First-principles data

crystal	space group	system	method	remark	result	experimental value
tetragonal scheelite bismuth vanadate	-	-	DFT (r2SCAN)	-	ρ 7.06 g cm⁻³; signed distance to the hull of all other phases (positive above) -62 meV per atom; cohesive energy 5.17 eV atom⁻¹	BiVO4 (pucherite, Pbcn): density 6.63 g/cm³ (calculated from unit cell, X-ray)
Ag3TiTe4	P-43m	-	r2SCAN+rVV10	-	formation energy per atom -0.28 eV atom⁻¹	-
monoclinic Mg3 Pd1 Y1	P2_1/m, monoclinic	-	DFT (r2SCAN)	-	magnetic moment 0.00 Bohr magnetons per atom	-
tetragonal As3 Mg4 Na1	P4/mmm, tetragonal	-	DFT (r2SCAN)	-	volume per atom 24.4 Å³/atom	-
cubic In1 Pt1 Ti6	Fm-3m, cubic	-	DFT (r2SCAN)	-	shear modulus G 34 GPa; elastic modulus 93 GPa	-
tetragonal Ba2 Nb1 O6 V1	I4/mmm, tetragonal	-	PBEsol+DMFT at 600 K	-	magnetic-ion contribution to the states at the poorer edge of the DMFT gap (0 if there is no gap or a wide band sets it) 80 %	-
MgCdSe2	Pmn21	light: 450, lifetime: 1, gap: HSE06, bands: semilocal, hole mobility: 10	a photovoltaic cell's simulation (drift-diffusion from r2SCAN+rVV10 and HSE06, with an input set by hand)	with an input set by hand	η_PV (450 nm laser illumination) 57.2 %; V_oc under 450 nm laser irradiation 1.89 V; I_sc per watt of incident laser power at 450 nm 353 mA/W; fill factor (FF) under a 450 nm laser 86 %	-
orthorhombic Cu3 O5 Sr2	Cmmm, orthorhombic	-	DFT (r2SCAN)	-	maximum atomic magnetic moment μ_max 0.50 Bohr magnetons; J_s 0.00 T	-
monoclinic Hg1 Te3 Zn2	Cc, monoclinic	-	r2SCAN+rVV10	-	ρ 6.55 g cm⁻³; signed distance to the hull of all other phases (positive above) 4 meV per atom; cohesive energy 2.32 eV atom⁻¹	-
tetragonal Be2 Se1 Te1	P-4m2, tetragonal	-	r2SCAN+rVV10	-	volume per atom 19.7 Å³/atom	-
triclinic C4H7O4N7	P-1, triclinic	-	hybrid DFT (HSE06)	-	calculated energy band gap 2.82 eV	-
monoclinic Ir2 La6 O1	P2_1/c, monoclinic	-	DFT (r2SCAN)	-	volume per atom 27.7 Å³/atom	-
triclinic Al2 Ba1 S6 Si1	P1, triclinic	-	G0W0 with the Bethe-Salpeter equation (from r2SCAN)	estimated for the indirect exciton, with the direct one at 4.47 eV	calculated optical gap E_opt from G_0W_0 plus the Bethe-Salpeter equation 4.36 eV	-
Hf7ZrO16	P1	-	G0W0 with the Bethe-Salpeter equation (from r2SCAN)	-	calculated optical gap E_opt from G_0W_0 plus the Bethe-Salpeter equation 5.63 eV; calculated binding energy of the exciton associated with the optical gap 0.75 eV	-
monoclinic Ag1 F5 Fe1	C2/c, monoclinic	-	r2SCANh	-	calculated minimum direct energy gap 2.43 eV; ρ 4.33 g cm⁻³; signed distance to the hull of all other phases (positive above) 11 meV per atom	-
tetragonal Ag3 Cl2 F1	I4/mmm, tetragonal	-	DFT (r2SCAN)	-	shear modulus G 5 GPa; elastic modulus 13 GPa	-
rhombohedral O6 Ru1 Y3	R-3, rhombohedral	-	DFT (r2SCAN)	-	volume per atom 13.0 Å³/atom	-
orthorhombic Mg5 S1 Se4 (105)	Immm, orthorhombic	-	DFT (r2SCAN)	-	ionization potential (IP) 5.64 eV	-
hexagonal B2 Ga3 Ir6 Sn2	P-62m, hexagonal	-	DFT (r2SCAN)	-	volume per atom 15.1 Å³/atom	-
tetragonal Cd2 Cu1 Ga1 Te4 (001)	I-42m, tetragonal	-	DFT (r2SCAN)	-	E_surf 0.43 J/m²	-
tetragonal B1 Cu2 Ga1 S4	I-42m, tetragonal	-	r2SCAN+rVV10	-	compression modulus 106 GPa	-
orthorhombic bismuth tungstate (Bi2WO6)	Cmce, orthorhombic	-	r2SCAN+U	-	volume per atom 13.5 Å³/atom	Bi2WO6 (Pca21): volume 13.53 Å³/atom (296 K, diffraction)
triclinic Al1 Ga3 O6 (010)	P-1, triclinic	-	DFT (r2SCAN)	-	ionization potential (IP) 7.20 eV	-
orthorhombic Ba1 In2	Imma, orthorhombic	-	DFT (r2SCAN)	-	formation energy per atom -0.66 eV atom⁻¹	-